Calculated properties

DD-RSH-CAM gives beta-gallium(III) selenide (space group No. 9) (+1.5% biaxial strain in the (010) plane) a calculated electronic band gap of 2.35 eV. When unstrained Ga2Se3 (β, Cc) is measured, the band gap is 1.98 eV (300 K, electrical).
HISS predicts that V4Mo3W (space group Fmmm) has a calculated electronic band gap of 0.00 eV.
MS0 predicts that orthorhombic CuNiRuTa (space group No. 47) (-1.6% biaxial strain in the (001) plane) has a calculated electronic band gap of 0.00 eV.
DFT-LDA predicts that tetragonal Al2NiCo (space group No. 123) (on the lattice of CoNiZn2) has a calculated electronic band gap of 0.00 eV.
r²SCAN-L gives antifluorite lithium oxide (+0.8% biaxial strain in the (110) plane) a calculated electronic band gap of 5.37 eV. When unstrained Li2O (Fm-3m) is measured, the band gap is 8.0 eV (single crystal).
r²SCAN+SOC gives hexagonal VTa4N5 (space group No. 187) a calculated electronic band gap of 0.00 eV.
HSE06 hybrid DFT predicts that hexagonal SnCuY3S7 (space group No. 173) (+2% biaxial strain in the (0001) plane) has a calculated electronic band gap of 2.75 eV.
evGW@r²SCAN gives trigonal ZrLiRbF6 (space group No. 149) (on the lattice of RbLiTiF6) a calculated electronic band gap of 12.58 eV.
r2SCAN meta-GGA predicts that Co3CuAl2 (space group P4mm) (+3% biaxial strain in the (001) plane, other dimensions held) has a calculated electronic band gap of 0.00 eV.
MS2 gives monoclinic Sr4AsSe2I (space group No. 10) a calculated electronic band gap of 0.88 eV.
HSE06 hybrid DFT predicts that Ag2AlBSe4 (space group I-4) has a calculated electronic band gap of 2.36 eV.
HSE06+D3(BJ) gives TiF (space group R-3m) (at 3 GPa) a calculated electronic band gap of 0.00 eV.
HSE06 hybrid DFT gives WTiSi3C5 (space group P3m1) a calculated electronic band gap of 0.00 eV.
DFT (PBEsol) gives zinc-blende boron phosphide (space group No. 216) (+2% uniaxial strain along [110]) a calculated electronic band gap of 0.88 eV. Measurements on unstrained BP (F-43m) find a band gap of 2.0 eV (300 K).
HSE06 hybrid DFT gives monoclinic FeNi (space group No. 12) (remark: doubtful: it relaxed to a cell whose proportions differ from the given one's by over 8%) a calculated electronic band gap of 0.00 eV.
HSE06 hybrid DFT gives TiMoCAs (space group P-6m2) (on the lattice of TiNbCAs) a calculated electronic band gap of 0.00 eV.
HSE06 hybrid DFT predicts that tetragonal MgCs2I2Cl2 (space group No. 139) (-2.25% uniaxial strain along [100], other dimensions held) has a calculated electronic band gap of 4.49 eV.
DFT (PBEsol) gives trigonal SnIn2STe2 (space group No. 156) a calculated electronic band gap of 0.00 eV.
PBEsol+SOC gives hexagonal Co5W (space group No. 189) a calculated electronic band gap of 0.00 eV.
HISS gives Lu2RuAgC (space group P4/mmm) (on the lattice of La2RuAgC) a calculated electronic band gap of 0.00 eV.
HSE06 hybrid DFT predicts that Sr2CoPdN (space group P4/mmm) has a calculated electronic band gap of 0.00 eV.
HISS predicts that monoclinic In2Sc3YN6 (space group No. 10) has a calculated electronic band gap of 2.51 eV.
HSE06+D3 predicts that rhombohedral ScFBrI (space group No. 160) has a calculated electronic band gap of 2.66 eV.
HISS predicts that tetragonal magnesium indium selenide (MgIn2Se4) (space group No. 121) (+1.6% biaxial strain in the (110) plane) has a calculated electronic band gap of 2.33 eV.
r²SCAN-L gives NbRuPtAl (space group I-4m2) a calculated electronic band gap of 0.00 eV.
HSE06 hybrid DFT gives tetragonal Ga3AsSb2 (space group No. 115) a calculated electronic band gap of 0.64 eV.
HSE06 hybrid DFT predicts that tetragonal HfTe (space group No. 109) has a calculated electronic band gap of 0.00 eV.
DD-RSH-CAM gives CsRbLi2Te2 (space group P4mm) a calculated electronic band gap of 3.56 eV.
HLE16 gives cristobalite-type boron arsenate (space group No. 82) (+2.4% biaxial strain in the (110) plane) a calculated electronic band gap of 4.97 eV.
SCAN gives orthorhombic Cu2PtNiSr4P4 (space group No. 44) a calculated electronic band gap of 0.00 eV.
HSE06 hybrid DFT predicts that monoclinic Ag2K6IBr3 (space group No. 5) has a calculated electronic band gap of 2.37 eV.
HSE06 hybrid DFT predicts that tetragonal Ga2LiRbS4 (space group No. 82) (+3% biaxial strain in the (100) plane) has a calculated electronic band gap of 3.37 eV.